DFT results

With revPBE, we obtain for a sheet of WO2 an average in-plane Young's modulus Y_2D of 229.5 N/m. Calculations on a two-dimensional structure of SnBiSbTe4 with LDA yield an E_vac − E_VBM of 5.12 eV. With r2SCAN, we obtain for w-BN a cell volume per atom of 5.9 A^3/atom. Measurements on BN (F-43m) find a volume of 5.91 Å³/atom (diffraction). With PBEsol, we obtain for ReRu2Si [#225] (remark: without LO-TO splitting) a highest phonon wavenumber at q = 0 (without LO–TO splitting) of 227 1/cm. With PBEsol, we obtain for SrGaGeH [#156] (biaxially strained by -2% in the (10-10) plane) a computed E_g^dir of 0.331 eV. With rSCAN, we obtain for ordered In0.25Ga0.5Al0.25P [#8] (remark: doubtful: it includes the strain energy of another functional's geometry) a formation energy from the elements of -0.51 eV atom⁻¹. Calculations on WS3 [Pm-3m] (+4.5% biaxial strain in the (001) plane) with GFN1-xTB (tight binding) yield an energy difference ΔE with respect to the unstrained lattice of 75.10 meV atom⁻¹ and an average in-plane normal stress (+ tensile, − compressive) of 9.195 GPa. Calculations on Cs2AlGaS4 [C2] (+2.4% biaxial strain in the (001) plane) with PBEsol yield a computed energy band gap of 3.08 eV. With PBE, we obtain for CuFePt3Ni3 [#115] a crystal density of 13.99 g/cc, an average distance from each atom to its closest neighbor of 2.592 angstrom, a lattice constant a of 3.721 angstrom, a lattice parameter c of 7.551 angstrom and a mean bond length between the Cu site and its 12 nearest neighbours of 2.693 angstrom. Calculations on InB7N8 [Cmm2] (at 8 GPa) with LDA yield a m_e* of 0.72 m_e. Calculations on MgZrTiO5 [#38] with rigid-ion Morse (force field) yield a cell volume per atom of 12.8 A^3/atom. With MACE-MPA-0 (machine-learned potential), we obtain for La2MnAlO6 [#12] a lowest optical phonon frequency at Γ (imaginary shown as negative) of 25.45 1/cm. With PBEsol, we obtain for CdAlGaS4 [I-4] (-1% biaxial strain in the (110) plane) a computed E_g^dir of 2.341 eV. With PBE, we obtain for NaCl-type YS (at the lattice parameters of ErS) (remark: without LO-TO splitting) a highest phonon wavenumber at q = 0 (without LO–TO splitting) of 269 1/cm. Calculations on GaN [#194] with LDA yield a static dielectric constant κ of 47.4. In experiments on GaN (wurtzite, P63mc), the static permittivity is 9. Calculations on PbTiO3 [#221] (at the lattice parameters of PbSnO3) with PBEsol (remark: without LO-TO splitting) yield a highest phonon wavenumber at q = 0 (without LO–TO splitting) of 399 1/cm. As measured, unstrained PbTiO3 (tetragonal perovskite, P4mm) has a highest zone-centre phonon of 626.8 cm⁻¹ (ceramic, 300 K, unpolarised Raman). With PET-OMat-S (machine-learned potential), we obtain for Ca2TiRuO6 [#123] (remark: without LO-TO splitting) a highest phonon wavenumber at q = 0 (without LO–TO splitting) of 804 1/cm. With LDA, we obtain for SrPd2Ga2 [#139] (remark: doubtful: it relaxed to a cell whose proportions differ from the given one's by over 8%) a formation energy from the elements of -0.74 eV atom⁻¹. With LDA, we obtain for AlVSe4 [#65] (pressurized to 5 GPa) an average DOS within approximately ±0.2 eV of the Fermi level of 0.517 states/eV per atom. Calculations on MgAgZnPb [F-43m] with PBE yield an average DOS within approximately ±0.2 eV of the Fermi level of 0.457 states/eV per atom and an average electron speed at the Fermi level of 10.98 10⁵ m/s. Calculations on IrMn [#12] ((001) in-plane biaxial strain of +1.5%, no out-of-plane cell relaxation) with PBEsol yield a computed energy band gap of 0.00 eV. With PBEsol, we obtain for pyrochlore Cd2Ta2O7 (+3% [110] uniaxial strain) a crystal density of 8.155 g/cc, an average distance from each atom to its closest neighbor of 2.047 angstrom, a minimum distance from Cd to its nearest neighbors of 2.240 angstrom, a d_max from Cd to its first coordination shell of 2.283 angstrom and an average Poisson strain of -0.799 %. With r2SCAN+rVV10, we obtain for TaFeGe [#189] (antiferromagnetic order between adjacent (0001) planes) an average DOS within approximately ±0.4 eV of the Fermi level of 0.463 states/eV per atom, a largest atomic spin magnetic moment of 2.276 μ_B and an E − E_FM (reference started ferromagnetic) of -75.74 meV per Fe atom. Calculations on MoSnO4 [Cmmm] with LDA yield a net spin moment of 0.00 μ_B/atom.